Simulation summary

Crystal, Space group, measured, Functional, Remark, Result
Y5Ga2B8, P4/mbm, -, r²SCAN, -, bulk modulus 120 GPa
CaGe3S4, Pm, -, r2SCAN+rVV10, -, distance to the next valence band 0.12 eV
monoclinic Ba3Si2N2, "P21/m, #11", -, r2SCAN+rVV10, -, interband ε2 (0.5 eV) 2.4; interband ε2 (0.75 eV) 0.78; interband ε2 (1 eV) 1.8; interband ε2 (1.25 eV) 2.8; interband ε2 (1.5 eV) 3.0; interband ε2 (2 eV) 5.5
orthorhombic Fe2Al, "Pnma, #62", -, r²SCAN, -, elastic constant (C44) 91.5 GPa; elastic constant (C55) 36.8 GPa; elastic constant (C66) 77.8 GPa
monoclinic CsRbMnBr4, "P21/m, #11", -, r2SCAN+U+rVV10 shifted to the HSE06 gap, -, onset of direct absorption at 1 per μm 4.92 eV; theoretical onset above band gap 0.23 eV; onset of direct absorption at 10 per μm 5.69 eV; direct absorption at 589 nm 0.00 per μm; efficiency of an ideal solar cell 0.5 μm thick by direct absorption 0.0 %
SrAuSn4, Cmcm, -, r²SCAN, -, resistivity times mean free path along worst axis 66.6 ×10⁻¹⁶ Ω m²
cubic Cs2SnGeI6, "Fm-3m, #225", "Cs2SnGeI6 (alloy, R3m): band gap 1.5 eV (film, optical absorption)", r2SCAN+rVV10, -, theoretical least direct gap 0.36 eV; theoretical band gap with spin-orbit coupling 0.06 eV
tetragonal Y2TiRh4P3, "P-4m2, #115", -, r²SCAN, -, elastic constant (C11) 227 GPa; elastic constant (C12) 154 GPa; elastic constant (C13) 130 GPa; elastic constant (C33) 255 GPa; elastic constant (C44) 52.7 GPa; elastic constant (C66) 106 GPa
tetragonal Cs2CaYbAs2, "P-4m2, #115", -, r2SCAN+rVV10, -, permittivity at 633 nm (ε1) 7.0; permittivity at 633 nm (ε2) 0.53
tetragonal Ho2Re3Si5, "P4/mnc, #128", -, r²SCAN, "metallic, and in good metals electrons carry most of the heat", bulk over shear modulus 1.85; longitudinal sound speed 5.43 km/s; transverse sound speed 3.04 km/s; mean sound speed 3.39 km/s; Debye temperature 397 K; minimum lattice thermal conductivity 0.99 W/(m K)
Ca6Au5As, Immm, -, r²SCAN, -, nearest neighbours (Ca–Au) 3.03 Å; nearest neighbours (Ca–As) 3.08 Å
tetragonal Ca2La2Co, "P4/mmm, #123", -, r²SCAN, -, field gradient Vzz (La) -6.57 ×10²¹ V/m²; field gradient's asymmetry (La) 0.86; quadrupole coupling size (La) 32.7 MHz; highest NQR line (La) 6.45 MHz; field gradient Vzz (Co) -8.95 ×10²¹ V/m²; field gradient's asymmetry (Co) 0.00
hexagonal Mg2IrGe, "P63/mmc, #194", -, r²SCAN, -, bulk modulus 112 GPa
Nd6N3S4Cl, Pnma, -, r2SCAN shifted to the HSE06 gap, -, refractive index at long wavelengths 2.50; electronic permittivity 6.25; refractive index at 589 nm 2.74; birefringence at long wavelengths 0.080; birefringence at 589 nm 0.080; onset of direct absorption at 1 per μm 2.03 eV
tetragonal Ca2YPt7P3, "I-4m2, #119", -, r²SCAN, -, mean Bader basin volume (Ca) 12.4 Å³; mean Bader basin volume (Y) 12.3 Å³; mean Bader basin volume (Pt) 20.8 Å³; mean Bader basin volume (P) 15.1 Å³
CsCl-type LuCd, Pm-3m, -, r²SCAN, -, interband ε2 (0.5 eV) 2.1; interband ε2 (0.75 eV) 1.7; interband ε2 (1 eV) 12; interband ε2 (1.25 eV) 23; interband ε2 (1.5 eV) 23; interband ε2 (2 eV) 17